Computed values

## monoclinic Pt$_{4}$SbTe$_{3}$ in Pm
r²SCAN+rVV10 results
formation energy: -0.35 eV/atom

## orthorhombic TaBi$_{2}$LaO$_{7}$ in Imma
r2SCAN results
formation energy: -2.42 eV/atom

## rhombohedral ordered Y$_{2}$Se$_{1.5}$S$_{1.5}$ in R32
r2SCAN results
formation energy: -2.27 eV/atom

## LiBeBO3 in P1
r2SCAN results
formation energy: -2.64 eV/atom

## rhombohedral PdZnBi$_{2}$O$_{6}$ in R3
r2SCAN results
formation energy: -1.10 eV/atom

## trigonal Ir$_{2}$Mg$_{3}$H$_{3}$ in P3m1
r2SCAN results
formation energy: -0.29 eV/atom

## CsCl-type RuSi in Pm-3m
PBE results
formation energy: -0.63 eV/atom
measured: RuSi (phase not stated): formation enthalpy = -84.098 kJ/mol, or -0.43581 eV/atom

## orthorhombic ordered K$_{0.5}$Na$_{0.5}$CdP in Pmma
rev-vdW-DF2 results
formation energy: -0.32 eV/atom

## NbO2(ClO2) in Ima2
r²SCAN+rVV10 results
formation energy: -1.51 eV/atom

## orthorhombic AgTlSe in Pnma
HSE06 results
formation energy: -0.31 eV/atom
measured: formation enthalpy = -74.3 kJ/mol (298 K, EMF)

## tetragonal Rb$_{2}$KO$_{3}$N in I4cm
r2SCAN results
formation energy: -1.04 eV/atom

## hexagonal AuScSi in P-6m2
r²SCAN+rVV10 results
formation energy: -0.81 eV/atom

## cubic RuFeMnTa in F-43m
r2SCAN results
formation energy: -0.15 eV/atom

## orthorhombic Sn$_{6}$NiLu$_{2}$ in Cmmm
r²SCAN+rVV10 results
formation energy: -0.35 eV/atom

## cubic Al$_{6}$Cd$_{4}$O$_{12}$Se in I-43m
r2SCAN results
formation energy: -2.56 eV/atom

## orthorhombic CdYCsSe$_{3}$ in Cmcm
r2SCAN results
formation energy: -1.61 eV/atom

## HgCr2O4 in Fd-3m
HSE06 results
formation energy: -1.76 eV/atom

## tetragonal ZnKHF$_{2}$ in P4/mmm
HSE06+D3 results
formation energy: -1.89 eV/atom

## orthorhombic Ga$_{3}$Ca$_{4}$Si$_{5}$ in Pmm2
r2SCAN results
formation energy: -0.48 eV/atom

## monoclinic AuAgO$_{2}$ in C2/m
HSE06 results
formation energy: -0.02 eV/atom

## trigonal Zr$_{3}$C$_{2}$N in P-3m1
r2SCAN results
formation energy: -1.37 eV/atom

## Ba6CdSn3Nb2O18 in P-3m1
r2SCAN results
formation energy: -2.72 eV/atom

## NbSeS in P63mc
LDA results
formation energy: -1.03 eV/atom

## PdCuH in P4/mmm
PBEsol results
formation energy: -0.08 eV/atom

## TaNbTe4 in P2/m
r²SCAN+rVV10 results
formation energy: -0.45 eV/atom

## Sr3TeO6 in P21/c
r2SCAN results
formation energy: -2.56 eV/atom

## tetragonal PaNaN$_{2}$ in I4$_{1}$/amd
r2SCAN results
formation energy: -1.42 eV/atom

## orthorhombic Ba$_{3}$Si$_{4}$ in Immm
r²SCAN+rVV10 results
formation energy: -0.52 eV/atom
measured: Ba3Si4 (P42/mnm): formation enthalpy = -355 kJ/mol (give or take 0.032, by Knudsen effusion)

## monoclinic Mo$_{2}$Sb$_{3}$BO$_{12}$ in C2/c
r2SCAN results
formation energy: -1.77 eV/atom

## trigonal HgK$_{4}$C$_{16}$ in P-3m1
PBEsol results
formation energy: -0.05 eV/atom

## tetragonal OsMn$_{3}$Ta$_{2}$C in P4/mmm
r2SCAN results
formation energy: 0.19 eV/atom

## LaAcF6 in Fm-3m
r2SCAN results
formation energy: -4.24 eV/atom